double perovskite Sr2NiWO6 in #87 by r²SCAN => mean atomic volume 12.2 A^3/atom [experimental value: volume = 12.22 Å³/atom (diffraction)]
tetragonal AgHg2GaS4 in #121 by r²SCAN => Eg^dir (r2SCAN starting bands) 0.52 eV
tetragonal Hf3Si2 in #127 by optB86b-vdW => formation enthalpy -0.80 eV atom⁻¹
monoclinic Ba3P14 in #14 by strained cells' stresses (r2SCAN) => longitudinal elastic constant supplied to AMSET 41 GPa
tetragonal Nb5Si2As in #140 by r²SCAN => ρ 7.62 g/cm3, decomposition energy (negative if stable) 3 meV/atom, atomization energy per atom 6.26 eV atom⁻¹, density of states at the Fermi level 0.50 per eV per atom
tetragonal ordered Sr0.2Ca0.8O in #87, carriers: electrons by PBEsol, with HSE06's band energies => percentage of n-type resistivity due to acoustic-phonon scattering, rounded to the nearest 5% 5 %, DOS effective mass m*d of electrons with HSE06 band energies 1.16 mₑ
rhombohedral Ni2PtSi4 in #166 by r²SCAN => formation enthalpy -0.48 eV atom⁻¹
tetragonal Zn2GeS4 in #121 by strained cells' stresses (r2SCAN) => longitudinal elastic constant supplied to AMSET 84 GPa
triclinic Sr12Mn6O23 in #2 by Boltzmann equation in r2SCAN+U => mean phonon Γ/ω at room temperature (r2SCAN+U BTE) 2.01 %
full-Heusler Cu2MnSn by r²SCAN => highest magnetic moment on any atom 3.98 μ_B, spontaneous magnetization 0.81 T, absolute spin polarisation at the Fermi level 21 %, energy by which FM order is favored over the best competing order 102 meV per magnetic atom [experimental value: ordered moment = 4.1 μB (Heusler, for Mn), saturation moment per atom = 1.03 μB (L21, spontaneous magnetisation at 4.2 or 5 K)]
hexagonal BaSnGe3O9 in #188 by r2SCANh => calculated Eg (direct) 4.83 eV, ρ 4.83 g/cm3, decomposition energy (negative if stable) 5 meV/atom
(10-10)-oriented hexagonal Zr5Sn3Si surface in #193 by r2SCAN+rVV10 => surface energy σ 1.70 J/m²
orthorhombic MgAl2GeN4 in #31, gap: HSE06, wavelength: 589, thickness: 500 by r2SCAN with independent particles and HSE06's gap, at long wavelengths => zero-frequency IPA refractive index n(0) 2.04, independent-particle birefringence Δn in the long-wavelength limit 0.030
orthorhombic Ti3GaO in #63, spin-orbit: if heavy by r²SCAN => logarithmically averaged phonon energy ħω_log 22.9 meV, intrinsic London penetration depth from r²SCAN, with any correction for spin-orbit coupling 75 nm, coherence length ξ of the defect-free superconductor from r2SCAN, with any correction for spin-orbit interaction 97 nm, superconducting gap variation across the Fermi surface (r2SCAN, SOC-corrected where applicable) 63 %, product λ⟨ω²⟩ of EPC constant and mean square phonon frequency in r2SCAN, with any SOC correction 461 meV²
Ba4SrO5 in I4/m by Meep, on r2SCAN with the gap of HSE06 => wire-grid polarizer extinction ratio at 193 nm 12.5 dB, wire-grid polarizer transmittance at 193 nm 49 %
monoclinic Bi4ZnO9 in #13 by HSE => calculated Eg (direct) 2.60 eV, ρ 8.63 g/cm3